First-principles data

| formula | symmetry | system | method | V/N [Å^3/atom] | experiment |
|---|---|---|---|---|---|
| C14H8O2 | P21/c | under 0.5 GPa pressure | r²SCAN+D3(BJ) | 9.1 | C14H8O2 (P21/c) at ambient pressure: volume = 9.86 Å³/atom (230 K, diffraction) |
| Mg6Ni2Ag | P-3m1 | - | HSE12s | 17.4 | - |
| CuRh2Te4 | Fd-3m | - | MACE-MPA-0 (machine-learned potential) | 24.2 | - |
| AgPd2Zn | Fm-3m | - | AM05 | 14.7 | - |
| C20H10N4O2 | P-1 | under 1 GPa pressure | r²SCAN+rVV10 | 9.3 | C20H10N4O2 (P-1) at ambient pressure: volume = 10.30 Å³/atom (296 K, diffraction) |
| Mo5RuGe2 | P-4m2 | - | MACE-MPA-0 (machine-learned potential) | 15.1 | - |
| TaV2MoO6 | R3 | - | r2SCAN meta-GGA | 10.7 | - |
| Co2RuTa | I4/mmm | biaxial ε_∥ = -0.8%, (001) plane | PET-OMat-S (machine-learned potential) | 12.9 | - |
| Mn2C | Pnnm | +1.6% [010] uniaxial strain | MACE-MPA-0 (machine-learned potential) | 9.4 | - |
| SnZn4SiO8 | P3m1 | - | SevenNet-l3i5+D3(BJ) (machine-learned potential) | 11.7 | - |
| CrV3N4 | R-3m | - | DFT (PBEsol) | 8.5 | - |
| Fe2Np | Fd-3m | - | DFT (PBEsol) | 13.1 | volume = 15.19 Å³/atom (diffraction) |
| Au2CsP | I41/amd | - | MACE-MPA-0 (machine-learned potential) | 37.2 | - |
| half-Heusler PbPtZr | - | - | HSE06 hybrid DFT | 22.2 | - |
| In2Si2O7 | Fd-3m | at 5 GPa | DFT (PBEsol) | 9.4 | In2Si2O7 (C2/m) at ambient pressure: volume = 11.89 Å³/atom (300 K, diffraction) |
| AuAsF4 | Pmn21 | - | DFT (PBEsol) | 15.4 | - |